When the (102) surface plane of Ti3NbO8 [P2/m] is calculated with r²SCAN+rVV10, the surface energy is 0.93 J/m².
When BaIn2Ge2 [P-3m1] is calculated with r²SCAN, from the optical spectrum, the plasma energy of the free electrons is 1.70 eV.
We ran DFT (r2SCAN) on Y4C7 [P2_1/c] and found that its energy of formation is -0.45 eV per atom.
We ran DFT (r2SCAN) on CrRu3 [P63/mmc] and found that its bulk modulus is 242 GPa.
When TiSn2O6 [P42/mnm] is calculated with DFT (r2SCAN), the volume is 11.5 Å³ per atom.
When YAsP4 [P21/m] is calculated with DFT (r2SCAN), the lattice thermal conductivity in its best direction at 300 K by the Boltzmann equation in r2SCAN is 9.21 W/(m K).
We ran DFT (r2SCAN) on Pd5BiSe2 [I4/mmm] and found that its plasma energy in r2SCAN is 4.36 eV, its resistivity at 300 K of a square wire 8 nm wide in r2SCAN is 37.5 μΩ cm, its phonon-limited resistivity at 77 K by Ziman's formula in r2SCAN is 8.87 μΩ cm, its Drude lifetime of the electrons at 300 K in r2SCAN is 6.3 fs, its rise of the phonon-limited resistivity with temperature at 300 K in r2SCAN is 0.343 % per K and its ratio of the highest to the lowest resistivity by direction is 6.71.
When SrIn2N2 [R-3m] (temperature: 300, mass of: Sr, mass: 24.3) is calculated with Boltzmann equation in r²SCAN, with Sr's mass set to 24.3, the share of the lattice thermal conductivity that is tunnelling between modes at 300 K by the Boltzmann equation in r2SCAN, with one element's mass changed is 1.07 %, the share of the heat-carrying phonons' scattering that is by four-phonon collisions at 300 K by the Boltzmann equation in r2SCAN, with one element's mass changed is 4.1 %, the free path beyond which half of the heat is carried at 300 K by the Boltzmann equation in r2SCAN, with one element's mass changed is 65.6 nm, the lattice thermal conductivity along a at 300 K by the Boltzmann equation in r2SCAN, with one element's mass changed is 16.90 W/(m K), the lattice thermal conductivity along b at 300 K by the Boltzmann equation in r2SCAN, with one element's mass changed is 16.90 W/(m K) and the lattice thermal conductivity along c at 300 K by the Boltzmann equation in r2SCAN, with one element's mass changed is 13.27 W/(m K).
When La3ScO6 [Ia-3] is calculated with DFT (r2SCAN), the density is 5.57 g/cm³, the energy above competing phases is 119 meV/atom and the cohesive energy is 6.93 eV/atom.
We ran r²SCAN+rVV10, with independent particles on LaFeSi [P4/nmm] and found that its film's extinction coefficient k at 193 nm is 1.89, its film's refractive index n at 193 nm is 1.47 and its thickness for an optical density of 3 at 193 nm is 58 nm.
When Mn3FeGe2 [Amm2] is calculated with r²SCAN+rVV10, the volume is 13.7 Å³ per atom.
We ran hybrid DFT (HSE06) on CaSnF4 [P4/mmm] and found that its calculated band gap is 4.54 eV.
We ran DFT (r2SCAN) on the (001) surface plane of Fe5Co6Al [Immm] and found that its surface energy is 2.56 J/m².
When La3NiAu3 [Imm2] is calculated with r²SCAN+rVV10, the density is 10.13 g/cm³, the energy above competing phases is 38 meV/atom, the cohesive energy is 4.84 eV/atom and the states at Fermi level is 0.69 per eV per atom.
We ran DFT (r2SCAN) on B-type scandium sesquioxide (remark: without LO-TO splitting) and found that its top optical phonon is 686 cm⁻¹. Experiment gives Sc2O3 (Ia-3) a highest zone-centre phonon of 669 cm⁻¹ (powder, Raman).
When CuCdAuSiTe4 [I-4] is calculated with hybrid DFT (HSE06), the calculated band gap is 0.91 eV.